First-principles data

Zr₂Ti₂Mn₃Rh (space group P4/mmm, #123) (4:4 superlattice) was studied in WC, where its D(E) averaged from about 0.4 eV below to about 0.4 eV above E_F equals 1.053 states/eV per atom and its spin polarization near the Fermi level equals -32.36 %.
InB2 (space group P6/mmm) was studied in DFT-LDA, where its D(E) averaged from about 0.4 eV below to about 0.4 eV above E_F equals 0.266 states/eV per atom, its G_H equals 57.36 GPa, its isotropic Young's modulus in the Voigt–Reuss–Hill (VRH) scheme equals 149.8 GPa, its elastic modulus C11 equals 355.6 GPa, its elastic modulus C12 equals 83.76 GPa and its elastic modulus C13 equals 82.48 GPa.
Fe₂Ga (space group P3̄m1, #164) was studied in DFT (PBEsol), where its crystal density equals 8.470 g cm⁻³, its mean nearest-neighbor separation equals 2.444 angstrom, its a equals 4.018 angstrom, its c-axis length equals 2.544 angstrom and its average distance from Ga to its 14 nearest neighbors equals 2.645 angstrom.
When BAs (F-43m) is measured, the volume is 13.63 Å³/atom (diffraction). Within HSE06 hybrid DFT, c-BAs is found to have a volume of 14 Å3/atom.
Within r2SCAN meta-GGA, YInAl₂ (space group P4/mmm, #123) is found to have a theoretical bandgap of 0.0 eV.
tetragonal perovskite PbTiO₃ was studied in HSE06+BSE, where its median photon energy hν for optical transitions equals 6.364 eV.
Within DFT (PBEsol), Ga₂AlInO₄ (space group R3̄m, #166) (2:2 superlattice) is found to have a formation enthalpy of -1.6 eV per atom.
Mg₂ZnCdSSe₃ (space group Cm, #8) (1:1 superlattice) was studied in HSE06 hybrid DFT, where its crystal density equals 4.086 g cm⁻³, its mean nearest-neighbor separation equals 2.486 angstrom, its a equals 15.21 angstrom, its lattice parameter b equals 4.154 angstrom, its c-axis length equals 7.210 angstrom and its ∠(a, c) of the conventional cell equals 117.9 deg.
Within AM05, Zr₂Mn₂GaGeC₂ (space group P6̄m2, #187) (1:1 superlattice) is found to have a net spin moment of 0.3 μB per atom.
CrTi₂HfC₄ (space group Cm, #8) was studied in r2SCAN meta-GGA (remark: doubtful: it includes the strain energy of another functional's geometry), where its formation enthalpy equals -0.7 eV per atom.
Within r2SCAN meta-GGA, TiNbCu4Al2 (space group P4/mmm) (2 + 2 superlattice) is found to have a crystal density of 6.809 g cm⁻³, a mean nearest-neighbor separation of 2.577 angstrom, an a of 2.842 angstrom, a c-axis length of 27.10 angstrom, an average distance from Ti to its 12 nearest neighbors of 2.752 angstrom and an average distance from Nb to its 12 nearest neighbors of 2.794 angstrom.
Within DFT (PBEsol), Cr2C (space group I4/mcm) is found to have a volume of 9 Å3/atom.